| compound | space group | case | functional | remark | result | measured |
|---|---|---|---|---|---|---|
| trigonal CdS4Te2Zn5 | P3m1, No. 156 | - | DFT (PBEsol) | - | lowest optical phonon at the zone centre (negative if imaginary) 29.11 cm⁻¹ | - |
| GaAl6Sb4As3 | R3m | - | SevenNet-0 (machine-learned potential) | - | elastic constant C44 18.52 GPa; Poisson's ratio (Hill average) 0.326; Vickers hardness (empirical estimate) 3.139 GPa; longitudinal speed of sound in a polycrystal 4.416 km/s; transverse speed of sound in a polycrystal 2.246 km/s; elastic Debye temperature 249.3 K | - |
| rhombohedral Ga6InP7 | R3m, No. 160 | (0001) biaxial strain, ε = -2% | DFT (r2SCAN) | - | lowest optical phonon at the zone centre (negative if imaginary) 41.48 cm⁻¹ | - |
| BeCdGeS3O | P1 | -2% biaxial strain in the (010) plane | DFT (r2SCAN) | - | lowest optical phonon at the zone centre (negative if imaginary) 79.57 cm⁻¹; mean electronic relative permittivity 5.268; long-wavelength refractive index (mean over directions) 2.295 | - |
| cubic Hf3N4 | I-43d, No. 220 | +3% [110] uniaxial strain, lateral dimensions fixed | hybrid DFT (HSE06) | - | calculated band gap 1.93 eV | unstrained Hf3N4 (I-43d): band gap = 1.8 eV (at an unstated temperature, by x-ray absorption and emission) |
| orthorhombic As5B2In3 | Imm2, No. 44 | - | DFT (r2SCAN) | - | mean distance to the nearest neighbour 2.273 Å; lattice constant a 3.869 Å; lattice constant b 19.40 Å; lattice constant c 5.774 Å; mean distance from the In site to its 4 nearest neighbours 2.611 Å | - |
| hexagonal GeNV2 | P63/mmc, No. 194 | - | DFT (PBEsol) | - | energy of formation -0.87 eV per atom | - |
| VCrNi8 | P4/m | -1.2% biaxial strain in the (001) plane | hybrid DFT (HSE06) | - | volume 10.5 Å³ per atom | - |
| trigonal Ca2P2Sr | P-3m1, No. 164 | - | PET-OMAD-S (machine-learned potential) | without LO-TO splitting | top optical phonon 262 cm⁻¹ | - |
| monoclinic BPt | C2/m, No. 12 | - | PET-OMat-S (machine-learned potential) | - | volume 11.9 Å³ per atom | BPt (P63/mmc): volume = 9.91 Å³/atom (diffraction) |
| rhombohedral As5BGa4 | R3m, No. 160 | - | hybrid DFT (HSE06) | - | volume 21.1 Å³ per atom | - |
| hexagonal CaH6LuNa | P-6, No. 174 | P = 10 GPa | mBEEF | - | volume 9.5 Å³ per atom | - |
| LiScNiSi | F-43m | - | BLYP | doubtful: the differences between the cells may be largely numerical noise or rounding; without LO-TO splitting | top optical phonon 412 cm⁻¹ | - |
| tetragonal ORb2 | P42/mnm, No. 136 | - | ωB97X | - | calculated smallest direct gap 5.703 eV | - |
| MnCuGa | P63/mmc | - | WC | - | density of states within about 0.2 eV of the Fermi level 0.574 states/eV per atom; spin polarisation near the Fermi level -31.91 %; largest spin moment on one atom 2.866 μB | - |
| NbCu2Ag | P4/mmm | - | r2SCAN+SOC | - | density of states within about 0.2 eV of the Fermi level 0.594 states/eV per atom; mean Fermi velocity 4.776 10⁵ m/s | - |
| orthorhombic Ba2Lu2O5 | Ima2, No. 46 | - | DFT (r2SCAN) | - | volume 17.8 Å³ per atom | - |
| monoclinic K2Na2O4Pb | C2/m, No. 12 | - | MACE-MPA-0 (machine-learned potential) | without LO-TO splitting | top optical phonon 453 cm⁻¹ | - |
| Au2CaSiTe4 | I-42m | - | DFT (PBEsol) | - | lowest optical phonon at the zone centre (negative if imaginary) -31.52 cm⁻¹ | - |
| rhombohedral Co3GePtSi3 | R3, No. 146 | - | DFT (LDA) | - | density of states within about 0.2 eV of the Fermi level 0.455 states/eV per atom | - |
| rhombohedral AlRh3Sr2 | R-3m, No. 166 | keeping the Ca2Rh3Al lattice | DFT (PBEsol) | - | resistivity from phonons at 300 K (in the basal plane) 20.15 μΩ cm; resistivity from phonons at 300 K (along c) 17.70 μΩ cm; electron-phonon coupling constant λ 0.278; electrons' mean free path at 300 K 9.416 nm | - |
| tetragonal CrRu2 | I4/mmm, No. 139 | - | hybrid DFT (HSE06) | - | density of states within about 0.4 eV of the Fermi level 0.948 states/eV per atom; highest zone-centre vibration of the computed cell 263.3 cm⁻¹ | - |
| o-HfO2 | Pca21, No. 29 | (100) biaxial strain, ε = +2% | DFT (PBEsol) | - | volume 11.3 Å³ per atom | unstrained HfO2 (P21/c): volume = 11.53 Å³/atom (diffraction) |
| tetragonal Al2NbPt | P4/mmm, No. 123 | - | optB88-vdW | - | volume 16.0 Å³ per atom | - |
| rhombohedral BeSSe4Zn4 | R3m, No. 160 | - | DFT (r2SCAN) | - | calculated band gap 2.24 eV | - |
| cubic Cl6Cs2MgPb | Fm-3m, No. 225 | - | DFT (r2SCAN) | - | energy of formation -2.01 eV per atom | - |
| orthorhombic Au2Se3Ti | Imm2, No. 44 | - | DFT (PBEsol) | without LO-TO splitting | top optical phonon 332 cm⁻¹ | - |
| Sc3In2GaN6 | P3m1 | +1.12% shear strain between [1-100] and [0001] | hybrid DFT (HSE06) | - | calculated smallest direct gap 2.288 eV | - |
| tetragonal CoGe3La | I4mm, No. 107 | - | DFT (r2SCAN) | - | density 7.436 g/cm³; mean distance to the nearest neighbour 2.488 Å; lattice constant a 4.342 Å; lattice constant c 9.851 Å; mean distance from the Ge site to its first shell of neighbours 2.342 Å | a = 4.351, c = 9.872 Å (tetragonal BaNiSn3 type, 300 K, powder X-ray diffraction) |
| monoclinic SSe5Sn2Te | Cm, No. 8 | - | SCAN | doubtful: it includes the strain energy of another functional's geometry | energy of mixing from Sn2TeS6 and Sn2TeSe6 in the P-31m structure 1.621 meV/atom | - |
| Si7C | Cm | - | rVV10 | - | density of states within about 0.2 eV of the Fermi level 0.083 states/eV per atom | - |
| tetragonal Cl4Cu2Zn | I-42m, No. 121 | - | HISS+SOC | without LO-TO splitting | top optical phonon 290 cm⁻¹ | - |